First-principles data

At the r²SCAN level, WNi3 (P63/mmc) shows a density of 12.86 g/cm³, a mean distance to the nearest neighbour of 2.510 Å, a lattice constant a of 5.036 Å, a lattice constant c of 4.234 Å and a mean distance from the Ni site to its 12 nearest neighbours of 2.544 Å.
According to HISS, SnVAsO₆ (P312) (remark: not the ground state) has a largest spin moment on one atom of 1.635 μB.
According to mBEEF, Cu₂CrScO₄ (C2/m) has a net magnetic moment of 0.00 μB/atom.
According to r²SCAN, alpha-quartz SiO2 (P3221) (+6.75% shear strain between [1-100] and [0001]) (remark: without LO-TO splitting) has a highest zone-center phonon frequency of 1189 cm-1. When unstrained SiO2 (P3221) is measured, the highest zone-centre phonon is 1157 cm⁻¹ (1.5 K, infrared reflectivity fit).
At the TM level, CaPd₂SiAs (I4mm) shows a density of states within about 0.2 eV of the Fermi level of 0.493 states/eV per atom.
At the HSE level, NbRh₂Zn (I4/mmm) (remark: without LO-TO splitting) shows a highest zone-center phonon frequency of 218 cm-1.
At the GAM level, B₃N₂P (I4̄m2) shows a volume of 7.7 Å³/atom.
At the HSE06+D3(BJ) level, ZrTe₂S₆ (C2/m) shows a formation energy of -0.60 eV/atom.